First-principles data

orthorhombic Ti2NbGe6 [C222, no. 21], under biaxial strain of -3% in the (010) plane
functional: TPSS
volume per atom: 15 Å^3/atom

monoclinic InGa3Se4 [Cm, no. 8], under biaxial strain of -1.6% in the (100) plane
functional: r²SCAN+D3(BJ)
volume per atom: 25 Å^3/atom

orthorhombic CaMn2V2O7 [Cmc21, no. 36]
functional: PBE+U
volume per atom: 11 Å^3/atom

tetragonal CaMn2O4 [I41/a, no. 88]
functional: DFT (r2SCAN)
remark: not the ground state
volume per atom: 12 Å^3/atom
observed: CaMn2O4 (Pbcm): volume 10.82 Å³/atom (20 K, diffraction)

rhombohedral SnSi6C7 [R3m, no. 160]
functional: DFT (PBE)
volume per atom: 11 Å^3/atom

SnSiO4 [C2], +1.6% uniaxial strain along [010]
functional: SevenNet-0 (machine-learned potential)
volume per atom: 19 Å^3/atom

rhombohedral Zr3Sn3N8 [R3, no. 146]
functional: DFT (PBEsol)
volume per atom: 15 Å^3/atom

trigonal Ge5Si3 [P3m1, no. 156]
functional: DFT (r2SCAN)
volume per atom: 22 Å^3/atom

monoclinic Pt3PdGeSi3 [Pm, no. 6], under biaxial strain of +1.6% in the (001) plane
functional: DFT (PBE)
volume per atom: 16 Å^3/atom

trigonal CoNiCu [P3m1, no. 156]
functional: DFT (PBE)
volume per atom: 11 Å^3/atom

monoclinic PtPdSe2S2 [P21/c, no. 14], under biaxial strain of +0.8% in the (001) plane
functional: DFT (PBE)
remark: doubtful: it relaxed to a cell whose proportions differ from the given one's by over 8%
volume per atom: 24 Å^3/atom

tetragonal CaSnO2 [P4mm, no. 99]
functional: rev-vdW-DF2
volume per atom: 18 Å^3/atom

Co2NiAg [P3m1], -0.5% uniaxial strain along [0001]
functional: DFT (PBEsol)
volume per atom: 12 Å^3/atom

trigonal Y3C2Br [P-3m1, no. 164], under biaxial strain of +1.5% in the (0001) plane
functional: optB88-vdW
volume per atom: 20 Å^3/atom

hexagonal ZrWN2 [P-6m2, no. 187]
functional: DFT (PBEsol)
volume per atom: 11 Å^3/atom

antiperovskite Ca3PbO [Pm-3m, no. 221], P = 1 GPa
functional: RPBE+D3
volume per atom: 23 Å^3/atom
observed: Ca3PbO (Pm-3m) at ambient pressure: volume 22.77 Å³/atom (diffraction)